| crystal | symmetry | system | experiment | theory | remark | result |
|---|---|---|---|---|---|---|
| c-BP | - | - | shear modulus = 157 GPa (polycrystal, derived from nanoindentation modulus and X-ray bulk modulus), Young's modulus = 324 GPa, C11 = 315 GPa (293 K), C12 = 100 GPa (293 K), C44 = 160 GPa (zincblende, 298 K, Brillouin scattering) | PBE | - | polycrystalline shear modulus in the Voigt-Reuss-Hill approximation 165.7 GPa; VRH Young's modulus 370.0 GPa; elastic stiffness coefficient c11 343.4 GPa; elastic stiffness coefficient c12 69.70 GPa; elastic stiffness coefficient c44 188.2 GPa |
| ordered GaAs0.5Sb0.5 | P3m1, No. 156 | - | - | PBEsol | - | polycrystalline shear modulus in the Voigt-Reuss-Hill approximation 33.48 GPa; VRH Young's modulus 84.27 GPa; elastic stiffness coefficient c11 105.2 GPa; elastic stiffness coefficient c12 39.62 GPa; elastic stiffness coefficient c13 26.05 GPa; elastic stiffness coefficient c33 129.5 GPa |
| cubic perovskite SrSnO3 | - | - | - | PET-OMAD-S (machine-learned potential) | - | polycrystalline shear modulus in the Voigt-Reuss-Hill approximation 91.74 GPa; VRH Young's modulus 229.3 GPa; elastic stiffness coefficient c11 302.2 GPa; elastic stiffness coefficient c12 78.01 GPa; elastic stiffness coefficient c44 80.22 GPa; VRH Poisson's ratio 0.250 |
| ordered Mg0.5Hg0.5S0.25Te0.75 | Pmm2, No. 25 | - | - | PET-OMat-S (machine-learned potential) | - | polycrystalline shear modulus in the Voigt-Reuss-Hill approximation 13.79 GPa; VRH Young's modulus 36.71 GPa; VRH Poisson's ratio 0.332; isotropic aggregate VP 3.156 km/s; polycrystalline shear wave velocity 1.585 km/s; elastic Debye temperature θD 165.5 K |
| ordered Sc0.5In0.5N | C2/m, No. 12 | - | - | PBEsol | - | polycrystalline shear modulus in the Voigt-Reuss-Hill approximation 115.0 GPa; VRH Young's modulus 288.3 GPa; VRH Poisson's ratio 0.253; isotropic aggregate VP 7.293 km/s; polycrystalline shear wave velocity 4.191 km/s |
| Ba3WO6 | R-3, No. 148 | - | - | PET-MAD-S 1.6+D3(BJ) (machine-learned potential) | - | polycrystalline shear modulus in the Voigt-Reuss-Hill approximation 25.50 GPa; VRH Young's modulus 70.16 GPa; elastic stiffness coefficient c11 136.2 GPa; elastic stiffness coefficient c12 70.43 GPa; elastic stiffness coefficient c13 75.90 GPa; elastic stiffness coefficient c33 129.8 GPa |
| CdSnN2 | P-4m2, No. 115 | cell parameters taken from ZnSnN2 | - | PBE | doubtful | polycrystalline shear modulus in the Voigt-Reuss-Hill approximation 30.80 GPa; VRH Young's modulus 88.27 GPa; elastic stiffness coefficient c11 295.9 GPa; elastic stiffness coefficient c12 165.7 GPa; elastic stiffness coefficient c13 210.2 GPa; elastic stiffness coefficient c33 223.1 GPa |
| TaN | P63mc, No. 186 | - | TaN (hexagonal): Young's modulus = 590 GPa | PET-OMat-S (machine-learned potential) | - | polycrystalline shear modulus in the Voigt-Reuss-Hill approximation 10.28 GPa; VRH Young's modulus 30.39 GPa; ΔE (vs. P-62m phase) 434.9 meV per atom; VRH Poisson's ratio 0.479; isotropic aggregate VP 4.518 km/s; polycrystalline shear wave velocity 0.915 km/s |